Computed values

Compound; Space group; System; Functional; Remark; Result; measured
cubic perovskite CsCdCl3; -; Pb_Cd defect, 1 in every 8 substituted; HSE06; -; "calculated max. energy gap near EF 3.657 eV; calculated gap between the highest occupied and lowest unoccupied levels 3.657 eV"; undoped CsCdCl3 (P63/mmc): optical gap 4.75 eV (optical absorption)
Cs3RbCu2As2; Pm; -; r²SCAN0; -; "calculated max. energy gap near EF 2.421 eV; calculated gap between the highest occupied and lowest unoccupied levels 2.421 eV"; -
Mg2CuTeO6; P1; V_O^0 defect (site 6 of 6), 30 atoms per supercell; HSE06; doubtful; calculated max. energy gap near EF 2.161 eV; -
Hg13Bi2Se9Te6; P1; far configuration; HSE06; -; "calculated max. energy gap near EF 0.651 eV; calculated gap between the highest occupied and lowest unoccupied levels 0.000 eV"; -
Al4CO4; Cmc2_1; S_O defect (site 2 of 3), 3.12% S substitution; HSE06; -; "calculated max. energy gap near EF 4.008 eV; calculated gap between the highest occupied and lowest unoccupied levels 4.008 eV"; -
Mg2HgZnTe4; P3m1; V_Zn^0 defect, 32 atoms per supercell; LDA; -; "calculated max. energy gap near EF 0.613 eV; calculated gap between the highest occupied and lowest unoccupied levels 0.000 eV"; -
Al6P2As3Sb; P3m1; Ge substituting for As (site 3 of 3), 1 in 9; r²SCAN+D3(BJ)-ATM; -; "calculated max. energy gap near EF 0.924 eV; calculated gap between the highest occupied and lowest unoccupied levels 0.000 eV"; -
Li2BaCaP2; P-3m1; Rb_Ba defect, 1 in every 4 substituted; HSE06; -; "calculated max. energy gap near EF 1.447 eV; calculated gap between the highest occupied and lowest unoccupied levels 0.000 eV"; -
SrVZnF6; P312; Va_F^0 defect, 27 atoms per supercell; r²SCAN; -; "calculated max. energy gap near EF 1.969 eV; calculated gap between the highest occupied and lowest unoccupied levels 0.000 eV"; -
MgZnO2; C222; -; DD-r²SCANH; -; "calculated max. energy gap near EF 5.164 eV; calculated gap between the highest occupied and lowest unoccupied levels 5.164 eV"; Mg0.5Zn0.5O (alloy): band gap 4.5 eV (film)
HfNb3O6; R-3; As_O defect (3-fold site), 1 in every 24 substituted; DD-r²SCANH; doubtful; calculated max. energy gap near EF 1.260 eV; -
InAlSb2; R3m; Cd_Al defect, 1 in every 7 substituted; r²SCAN; -; "calculated max. energy gap near EF 0.783 eV; calculated gap between the highest occupied and lowest unoccupied levels 0.000 eV"; -
BaHOI; Pnma; -; HSE06; -; "calculated max. energy gap near EF 5.133 eV; calculated gap between the highest occupied and lowest unoccupied levels 5.133 eV"; -
Li3TaO4; I-43m; V_O^0 defect (next to 3 Li and 3 Ta), 32 atoms per supercell; LDA; -; "calculated max. energy gap near EF 2.327 eV; calculated gap between the highest occupied and lowest unoccupied levels 1.533 eV"; undoped Li3TaO4 (alloy, Fm-3m): band gap 4.65 eV
Tl2ZnSnSe4; I-42m; Cd_Zn defect, 1 in every 4 substituted; PBEsol; -; "calculated max. energy gap near EF 0.284 eV; calculated gap between the highest occupied and lowest unoccupied levels 0.284 eV"; -
SiBiTe3; -; Sn_Bi defect in a sheet, 16.7% Sn substitution; HSE06; -; "calculated max. energy gap near EF 0.969 eV; net magnetic moment of the simulation cell (spin only) 1 Bohr magnetons; maximum site-projected spin moment 0.178 Bohr magnetons"; -
Cs2AgIrCl6; Fm-3m; -; HSE06; -; "calculated max. energy gap near EF 2.195 eV; calculated gap between the highest occupied and lowest unoccupied levels 2.195 eV"; -
ScGa2AlN4; Pm; -; LDA; -; "calculated max. energy gap near EF 2.901 eV; calculated gap between the highest occupied and lowest unoccupied levels 2.901 eV"; -
Ca2MnWO6; P21/c; -; r²SCAN; not the ground state; "calculated max. energy gap near EF 0.950 eV; calculated gap between the highest occupied and lowest unoccupied levels 0.950 eV"; -
Cs3RbHg2Sn2; Pm; -; CAM-B3LYP; -; "calculated max. energy gap near EF 3.118 eV; calculated gap between the highest occupied and lowest unoccupied levels 3.118 eV"; -
NaMg2AlS4; I-42m; neutral Mg-on-Na antisite, 64-atom cell; r²SCAN; -; "calculated max. energy gap near EF 3.922 eV; calculated gap between the highest occupied and lowest unoccupied levels 0.000 eV"; -
alpha-PbO2; Pbcn; Ge_Pb defect, 1 in every 8 substituted; M05-2X; -; "calculated max. energy gap near EF 3.539 eV; calculated gap between the highest occupied and lowest unoccupied levels 3.539 eV"; undoped PbO2 (β, P42/mnm): optical gap 1.7 eV
AlB2P2As; C2; -; PBEsol; -; "calculated max. energy gap near EF 0.447 eV; calculated gap between the highest occupied and lowest unoccupied levels 0.447 eV"; -
Cs2NaLiTe2; P-4m2; -; HSE06; -; "calculated max. energy gap near EF 2.954 eV; calculated gap between the highest occupied and lowest unoccupied levels 2.954 eV"; -
MgCdTe2; Pmc2_1; Se_Te defect (site 1 of 2), 12.5% Se substitution; HSE06; -; "calculated max. energy gap near EF 2.158 eV; calculated gap between the highest occupied and lowest unoccupied levels 2.158 eV"; -
InGa3Se4; -; Al_Ga defect (site 3 of 3) in a sheet, 1 in every 12 substituted; r²SCAN; -; "calculated max. energy gap near EF 2.216 eV; calculated gap between the highest occupied and lowest unoccupied levels 2.216 eV"; -
LiBaAs; P-6m2; -; TASK; -; "calculated max. energy gap near EF 1.839 eV; calculated gap between the highest occupied and lowest unoccupied levels 1.839 eV"; -
stannite Cu2HgSnSe4; I-42m; Ge_Sn defect, 1 in every 4 substituted; HSE06; -; "calculated max. energy gap near EF 0.394 eV; calculated gap between the highest occupied and lowest unoccupied levels 0.394 eV"; undoped Cu2HgSnSe4 (stannite, I-42m): band gap 0.17 eV (300 K, direct)
H3CuZnO3Cl; P2_1/m; V_H^0 defect (site 1 of 2), 36 atoms per supercell; HSE06; doubtful; calculated max. energy gap near EF 1.540 eV; -
CdZnSSe; P-4m2; -; evGW0@PBEsol; -; "calculated max. energy gap near EF 1.766 eV; calculated gap between the highest occupied and lowest unoccupied levels 1.766 eV"; Cd0.5Zn0.5S0.5Se0.5 (wurtzite, P63mc): band gap 2.43 eV (film, 300 K, optical transmission)
ZrS2; -; Se_S defect in a sheet, 5.56% Se substitution; HISS; -; "calculated max. energy gap near EF 2.490 eV; calculated gap between the highest occupied and lowest unoccupied levels 2.490 eV"; -
Y2ScAlN4; C2/m; Hf_Y defect, 1 in every 8 substituted; BEEF-vdW; -; "calculated max. energy gap near EF 0.466 eV; calculated gap between the highest occupied and lowest unoccupied levels 0.000 eV"; -